DFT results

PBEsol predicts that rhombohedral NiS has a cell parameter a of 9.416 Å and a cell length c of 3.098 Å. In the lab, NiS (R3m) shows a = 9.612 Å (millerite).
LDA gives delta-MoN [P63mc] a cell parameter a of 5.650 Å and a cell length c of 5.591 Å. Experimentally, MoN (P63mc) has a = 5.725, c = 5.608 Å (hexagonal, N superlattice).
vdW-DF2 gives cyclohexasulfur (S) a cell parameter a of 11.107 Å and a cell length c of 4.477 Å. In the lab, it shows a = 10.818, c = 4.28 Å (rhombohedral, S6 rings, 298 K, X-ray diffraction).
r2SCANh predicts that Cs2HgCl4 [Pnma] has a cell parameter a of 9.926 Å, a lattice constant b of 7.551 Å and a cell length c of 13.696 Å. Experimentally, it has a = 9.789, b = 7.541, c = 13.418 Å (diffraction, on the paper's own axes).
LDA predicts that barite-type PbSO4 has a cell parameter a of 8.305 Å, a lattice constant b of 5.300 Å and a cell length c of 6.838 Å. In the lab, PbSO4 (Pnma) shows a = 8.48 Å (synchrotron powder XRD, on the paper's own axes).
revPBE+D3 predicts that Tl6SI4 [P4/mnc] has a cell parameter a of 9.185 Å and a cell length c of 9.654 Å. Experimentally, it has a = 9.176, c = 9.588 Å (293 K, diffraction).
optB86b-vdW gives Li2In2SiSe6 [Cc, No. 9] a cell parameter a of 12.707 Å, a lattice constant b of 7.362 Å, a cell length c of 12.662 Å and a unit-cell angle β of 110.07 deg. Measurements on it find a = 12.621, b = 7.379, c = 12.58 Å (single crystal, 296 K, single-crystal diffraction, on the paper's own axes).
r2SCANh gives CoCO3 [R-3c, No. 167] a cell parameter a of 4.647 Å and a cell length c of 14.826 Å. Experimentally, CoCO3 (R-3c) has a = 4.658, c = 14.958 Å (diffraction).